CGe3 (P-4m2) | DFT (PBEsol) | frequency of the lowest Γ-point optical mode (negative values denote imaginary frequencies) 96.78 cm⁻¹
B4SbAs2P (P-42m) | DFT (PBEsol) | crystal density 5.104 g cm⁻³ | mean nearest-neighbor separation 2.048 Å | lattice parameter along the a axis 4.833 Å | unit-cell parameter c 4.817 Å | average B-site bond length (4 nearest neighbors) 2.092 Å
InNbO4 (P-4m2), at a pressure of 6 GPa | DFT (PBEsol) | atomic volume 10.8 A^3/atom; vs lab value: InNbO4 (P2/c) at ambient pressure: volume 11.96 Å³/atom (diffraction)
Cr3NSn (R-3m), biaxially strained by -3% in the (11-20) plane, cell otherwise fixed | DFT (PBE) | electronic density of states near the Fermi level (within about 0.4 eV) 0.949 states/eV per atom | largest atomic spin magnetic moment 1.224 μB | strain energy per atom 31.50 meV/atom | mean in-plane stress (negative in compression) -14.41 GPa
CrCuO2 (C2/m), ε_biax = -0.5% in the (001) plane | CHGNet 0.3.0 (machine-learned potential) (remark: doubtful) | atomic volume 11.4 A^3/atom; vs lab value: unstrained CrCuO2 (R-3m): volume 10.91 Å³/atom (diffraction)
Al2Ga2O8Sn (C2/m) | r2SCAN meta-GGA | shortest Ga–X distance (X in the first shell) 1.925 Å | maximum distance from Ga to its first-shell neighbors 2.077 Å
Ge3Si (Cm), ε_biax = +3% in the (001) plane | DFT (PBEsol) (remark: doubtful) | strain energy per atom 17.87 meV/atom
rock-salt CaS (Fm-3m), at 0.5 GPa | DFT-LDA | direction-averaged hole mass m_h (harmonic mean) 0.462 m_0
BrCs2F6Te (Fm-3m) | r2SCAN meta-GGA | E_form -2.26 eV/atom
Al3As4Ga (Cm), applied [001]–[010] shear of +4.5% | GLLB-SC | direction-averaged hole mass m_h (harmonic mean) 0.282 m_0
FeNi2 (I4/mmm) | LAK | electronic density of states near the Fermi level (within about 0.2 eV) 0.628 states/eV per atom | mean magnitude of the group velocity on the Fermi surface 4.702 10⁵ m/s | DOS spin polarization near E_F -57.55 % | largest atomic spin magnetic moment 3.037 μB
B2NP (P-4m2) | r2SCAN meta-GGA | frequency of the lowest Γ-point optical mode (negative values denote imaginary frequencies) 428.2 cm⁻¹